DFT results

We ran PBEsol on Ag2SnGeBr6 (R3) and found that its calculated VBM–CBM gap is 1.80 eV.
We ran MACE-MPA-0 (machine-learned potential) on K1 Nb2 O6 Rb1 (R3m, #160) and found that its formation energy is -2.56 eV/atom.
We ran PBEsol on Rh2 Ta1 (P$\bar{1}$, #2) and found that its lattice constant a is 3.923 Å, its cell parameter along the b axis is 4.730 Å, its unit-cell edge length c is 5.434 Å, its density ρ is 14.48 g/cc, its average nearest-neighbour interatomic distance is 2.671 Å and its mean separation ⟨d⟩ between rhodium and its 12 closest neighbors is 2.756 Å.
When Al3 As4 In1 (Pmm2, #25) is calculated with PBEsol, the lowest optical phonon frequency at Γ (imaginary shown as negative) is 58.54 1/cm, the isotropic average of the lattice thermal conductivity tensor at 300 K is 20.01 W m-1 K-1 and the mean phonon thermal conductivity κ$_{ph}$ at 300 K, excluding phonon-isotope scattering is 20.04 W m-1 K-1.
When In1 Ir2 W1 (P4/mmm, #123) is calculated with HSE06, the θ$_D$ from the mean sound velocity is 347.5 K.
When C1 Ga2 Mn2 Y1 (P4/mmm, #123) (under uniaxial strain of -3% in the [100] direction) is calculated with HSE06, the lowest optical phonon frequency at Γ (imaginary shown as negative) is 136.7 1/cm.
When Al1 As1 In2 Sb2 (I$\bar{4}$m2, #119) (+1.5% isotropic strain within the (001) plane) is calculated with PET-OMat-S (machine-learned potential), the E$_{strain}$ is 2.782 meV per atom and the average of the two in-plane principal stresses (tension taken as positive) is 0.925 GPa.
We ran LDA on Pb2Sb2O4IBr (Pm) (remark: doubtful: it relaxed to a cell whose proportions differ from the given one's by over 8%) and found that its formation energy is -1.29 eV/atom.
When MgIn2HfO6 (R3) (-4.5% uniaxial strain along [11-20]) is calculated with HSEsol, the calculated VBM–CBM gap is 4.13 eV.
We ran PBEsol on Al1 In1 O2 (Pna2$_1$, #33) and found that its V/N is 15.8 Å^3/atom.
When Pb4AsSbBr2 (P2/m) is calculated with OFR2, the calculated VBM–CBM gap is 0.00 eV.
When Co1 Rb1 Se2 (I$\bar{4}$m2, #119) is calculated with SevenNet-0 (machine-learned potential) (remark: without LO-TO splitting), the top zone-centre optical mode is 187 1/cm.
When Ag1 Al5 Ti4 (P4/mmm, #123) (in the unit cell of Ni$_4$AgAl$_5$) is calculated with r²SCAN+rVV10, the calculated VBM–CBM gap is 0.00 eV.
We ran WC on zircon-type BiVO$_4$ and found that its V/N is 14.5 Å^3/atom. Measurements on it find a volume of 14.63 Å³/atom (diffraction).
We ran PBEsol on Rh3 Si1 (P4/mmm, #123) and found that its V/N is 13.1 Å^3/atom.
We ran PBEsol on Ag1 Se2 Y1 (Pmm2, #25) and found that its lowest optical phonon frequency at Γ (imaginary shown as negative) is 56.17 1/cm.
When Te2 Ti1 (R$\bar{3}$m, #166) is calculated with r²SCAN+rVV10, the V/N is 28.2 Å^3/atom. Experiment gives Te2 Ti1 (P-3m1) a volume of 26.76 Å³/atom (diffraction).
When Mo3 N4 Nb3 (P4mm, #99) is calculated with PBEsol, the calculated VBM–CBM gap is 0.00 eV.
When As1 Pd1 Y1 (F$\bar{4}$3m, #216) is calculated with RPA@r²SCAN, the formation energy is -1.19 eV/atom.
When Be4 Se1 Te3 (Amm2, #38) (+3% biaxial strain in (010), no Poisson relaxation) is calculated with GFN1-xTB (tight binding), the lowest optical phonon frequency at Γ (imaginary shown as negative) is 49.63 1/cm.
When Cs1 I6 In2 La1 (R3, #146) is calculated with HSE06, the calculated lowest direct bandgap is 3.103 eV.
When MgSe (R3m) is calculated with PBEsol, the B$_0$ is 48 GPa. Measurements on MgSe (Fm-3m) find a bulk modulus of 62.8 GPa (powder, energy-dispersive X-ray diffraction under pressure).
We ran r2SCAN on FrCsIn2S4 (C2) and found that its formation energy is -1.15 eV/atom.
We ran PBEsol on C1 N1 Ta1 Zr1 (P6$_3$mc, #186) and found that its B$_0$ is 285 GPa.